Ga3AsP2O12 [C2], -0.8% biaxial strain in the (100) plane
functional: HSE06@PBE
calculated minimum direct band gap: 6.015 eV

MgZnO2 [R3m], -3% biaxial strain in the (0001) plane
functional: PET-MAD-S 1.6+D3(BJ) (machine-learned potential)
average volume per atom: 11.2 A^3/atom

Mn3Co2Ni [P4/mmm]
functional: SevenNet-l3i5 (machine-learned potential)
lowest Γ-point phonon frequency excluding acoustic modes (imaginary reported as negative): 38.74 1/cm

GaAlN2 [P3m1], P3m1 order with 25% unlike pairs
functional: SCAN
remark: doubtful: it includes the strain energy of another functional's geometry
enthalpy of formation: -1.09 eV/atom

Ge2SSe3 [P3m1]
functional: LDA
remark: without LO-TO splitting
highest phonon wavenumber at q = 0 (without LO–TO splitting): 354 1/cm

MgNd2Cu2 [P4/mbm], -2.4% biaxial strain parallel to (001)
functional: PBEsol
average volume per atom: 21.9 A^3/atom
measured: unstrained MgNd2Cu2 (P4/mbm): volume 23.26 Å³/atom (diffraction)

rutile germanium dioxide
functional: HSE06
calculated minimum direct band gap: 3.080 eV
measured: band gap 4.6 eV (rutile, single crystal, spectroscopic ellipsometry)

ordered Sn0.25Ge0.25Si0.5O2 [P1], +1% (001) biaxial strain, out-of-plane dimension fixed
functional: PBE
remark: doubtful
directionally averaged hole effective mass (harmonic mean): 2.886 m₀

CrWHfN3 [P3m1]
functional: PBEsol
remark: not the ground state
enthalpy of formation: -0.85 eV/atom

CZTSe [Pmm2]
functional: PET-OMat-S (machine-learned potential)
E − E(I-42m ordering): 24.23 meV per atom

rutile hafnium oxide
functional: HSE06@PBE
calculated E_g: 5.74 eV
measured: HfO2 (phase not stated): band gap 5.8 eV (approximate)

ordered In0.75Ga0.25Se [I-42m]
functional: PET-OMat-S (machine-learned potential)
average volume per atom: 27.9 A^3/atom

ordered Al0.6Ga0.4P0.8As0.2 [R3m]
functional: LDA
directionally averaged hole effective mass (harmonic mean): 0.229 m₀

HfSiC2 [P63mc]
functional: PBEsol
calculated E_g: 0.96 eV

MgCd5S3Se3 [Pm]
functional: PBEsol
enthalpy of formation: -0.70 eV/atom

ordered GeS0.25Se0.5Te0.25 [Pm]
functional: LDA
calculated E_g: 0.60 eV